Simulation summary

Calculations on Nb2CuCo [P4/mmm] with MACE-MPA-0 (machine-learned potential) yield a formation energy from the elements of 0.00 eV atom⁻¹.

Calculations on Ag [Im-3m] with PBEsol yield a V/N of 16.7 A^3/atom. When Ag (Fm-3m) is measured, the volume is 16.87 Å³/atom (diffraction).

Calculations on 4H-SiC (started as P63mc) with PBEsol yield a V/N of 10.3 A^3/atom. Experiment gives SiC (R3m) a volume of 10.36 Å³/atom (diffraction).

Calculations on AuBiF4 [Cmmm] with r²SCAN+D3(BJ) (remark: doubtful) yield a hole conductivity effective mass (directional harmonic mean) of 2.747 m_e.

With PBE0@PBE, we obtain for BC2P [P2221] (-3.6% uniaxial strain along [100], other dimensions held) a computed lowest direct bandgap of 2.348 eV.

Calculations on Cd3ZnO4 [C2/m] with MACE-MPA-0 (machine-learned potential) yield a relative energy vs. C2/m ordering of 0.000 meV atom⁻¹.

Calculations on YScAl4N6 [Cm, No. 8] (+1.5% biaxial strain in the (001) plane) with r2SCAN yield a conduction-band effective mass of 0.43 m_e.

With PBE+D3(BJ), we obtain for W3MoSe8 [Pmm2, No. 25] a hole conductivity effective mass (directional harmonic mean) of 0.866 m_e.

With GW (G0W0 from PBE), we obtain for Sn3S5Se [P3m1, No. 156] (at 1.5 GPa) a computed E_g of 1.43 eV.

With rigid-ion Morse (force field), we obtain for Li8GeO6 [P63cm] (+1% uniaxial strain along [1-100], other dimensions held) an E(ε) − E(0) of 0.455 meV atom⁻¹ and a uniaxial stress (+ tensile, − compressive) of 1.478 GPa.

With PBE, we obtain for La3ReO8 [Cmcm, No. 63] a hole conductivity effective mass (directional harmonic mean) of 3.095 m_e.

With MACE-MPA-0+D3(BJ) (machine-learned potential), we obtain for InGa3Se3S [P3m1, No. 156] (at 1.5 GPa) a V/N of 24.0 A^3/atom.